## copper aluminum telluride (CuAlTe2) (I-42d)
evGW@r²SCAN results
calculated max. energy gap near EF: 1.958 eV
calculated energy gap between occupied and unoccupied states: 1.958 eV
measured: band gap = 2.06 eV (chalcopyrite, 300 K)

## Ge2Ni3Pd3Si (P-62m)
N12 results
DOS near EF (about ±0.2 eV): 0.282 states/eV per atom

## Pt2AgCu4 (R3m)
GGA-PBEsol results
heat of formation: -0.04 eV per atom

## ordered GaP0.2As0.8 (Imm2), (100) face, 7.9 Å thick film
HSE06@PBE results
E_vac − E_VBM: 5.41 eV

## ILaTl, two-dimensional crystal
r²SCAN results
E_vac − E_VBM: 4.12 eV

## bismuth trioxide (Bi2O3) (Pbcn)
MACE-MPA-0 (machine-learned potential) results
remark: doubtful: it relaxed to a cell whose proportions differ from the given one's by over 8%
volume per atom: 20.1 A^3/atom
measured: Bi2O3 (P-421c): volume = 16.91 Å³/atom (diffraction)

## Cl4KOOs (C2/m)
r²SCAN results
DOS near EF (about ±0.2 eV): 0.541 states/eV per atom
spin polarisation near the Fermi level: -69.78 %

## AuY2 (Pnma)
AM05 results
DOS near EF (about ±0.4 eV): 0.872 states/eV per atom

## Ba2HfTe4 (P21/m), neutral Hf-site vacancy, 28-atom host supercell
HISS results
calculated max. energy gap near EF: 1.313 eV
net μ_spin per cell: 2 Bohr magnetons
maximum spin magnetic moment on a single atom: 0.763 Bohr magnetons

## Sc4C2SbP (P-6m2), Sn substituting for Sb, 1 in 4
GGA-PBEsol results
remark: doubtful
substitution energy: 0.19 eV

## nickel(II) metavanadate (NiV2O6) (C2/c)
HSE results
a-axis length: 9.927 Å
unit-cell edge length b: 8.902 Å
lattice parameter c: 5.752 Å
crystal density: 3.591 g cm⁻³
mean NN distance: 1.709 Å
lattice angle β of the conventional cell: 111.0 deg

## Pd9CuIn2 (P4/mmm), neutral Pd vacancy (site 1 of 4), 24-atom cell
LDA results
DOS near EF (about ±0.4 eV): 0.822 states/eV per atom

## Br6InTlZr (R3)
TASK results
me*: 1.86 m_0

## CoC4N2H8O4 (C2/m), neutral H self-interstitial, 38 atoms per supercell, pure elements as reference
HSE06+D3(BJ) results
remark: doubtful: it includes the strain energy of another functional's geometry
E_form: 1.48 eV

## Al5Co4Pt (P4/mmm), (110) face, 5.9 Å thick film
r²SCAN results
remark: doubtful
surface energy σ: 2.08 J m⁻²

## Au3In2Sn (P21/m)
rev-vdW-DF2 results
remark: doubtful: it includes the strain energy of another functional's geometry
heat of formation: -0.10 eV per atom

## O4Sr2Ta (I4/mmm)
GGA-PBEsol results
heat of formation: -2.90 eV per atom

## CdZnO2 (R3m), N substituting for O (next to 3 Cd and 1 Zn), 1 in 16
r²SCAN+rVV10 results
substitution energy: 4.65 eV

## MgHg2ZnTe4 (R3m)
GGA-PBEsol results
remark: without LO-TO splitting
top zone-centre optical mode: 258 cm^-1

## Al3Rh2 (P-3m1), neutral Rh self-interstitial, 30-atom simulation cell, Al-rich chemical potentials
SG4 results
remark: doubtful: it includes the strain energy of another functional's geometry
E_form: -1.12 eV

## InN2STi4 (P-6m2), Tl-for-In substitution, 1 out of 4
r²SCAN results
a-axis length: 3.139 Å
lattice parameter c: 12.45 Å
mean dopant–neighbour distance over the 12 closest atoms: 3.069 Å
relative change in mean atomic volume: 0.275 %

## C2Nb4SSn (P-6m2)
GGA-PBEsol results
DOS near EF (about ±0.4 eV): 0.464 states/eV per atom

## TiAu2 (I4/mmm)
r²SCAN+D3(BJ)-ATM results
DOS near EF (about ±0.4 eV): 0.503 states/eV per atom
spin polarisation near the Fermi level: 42.36 %
maximum spin magnetic moment on a single atom: 0.481 Bohr magnetons

## CoLa8Rh5 (I-4), Ru-for-Rh substitution (site 1 of 2), 1 out of 10
r²SCAN results
a-axis length: 8.879 Å
lattice parameter c: 9.066 Å
mean dopant–neighbour distance over the 4 closest atoms: 2.778 Å
relative change in mean atomic volume: -0.285 %

## ordered LaYAl1.5Ga0.5 (P-4m2)
r²SCAN results
DOS near EF (about ±0.4 eV): 0.413 states/eV per atom
mixing enthalpy with respect to Fm-3m LaYAl2 and Fm-3m LaYGa2: 6.113 meV/atom

## BaGa2Pd3 (P6/mmm), Si-for-Ga substitution, 1 out of 12
HSE results
DOS near EF (about ±0.4 eV): 0.284 states/eV per atom

## Ba2CaS3 (Immm), (100) face, 4.3 Å thick film
N12-SX results
calculated Eg: 3.08 eV

## Cd5MgTe6 (Cm), (010) face, 20.6 Å thick film
r²SCAN+D3(BJ)-ATM results
surface energy σ: 0.36 J m⁻²

## ordered Hf0.25Zr1.75Au2In (Amm2)
r²SCAN results
crystal density: 11.68 g cm⁻³
mean NN distance: 2.821 Å
a-axis length: 7.070 Å
unit-cell edge length b: 10.73 Å
lattice parameter c: 10.69 Å
avg. distance from Hf to its 14 NNs: 3.204 Å

## Co3NiTaZr (R3m)
BEEF-vdW results
spin polarisation near the Fermi level: -11.15 %
maximum spin magnetic moment on a single atom: 0.306 Bohr magnetons
mixing enthalpy with respect to F-43m ZrTaCo4 and F-43m ZrTaNi4: 4.981 meV/atom

## Au8Hf2Zn (Immm)
GGA-PBEsol results
volume per atom: 17.6 A^3/atom

## Ba4O3 (P-43m), P substituting for O, 1 in 12
r²SCAN results
net μ_spin per cell: 1 Bohr magnetons
maximum spin magnetic moment on a single atom: 0.022 Bohr magnetons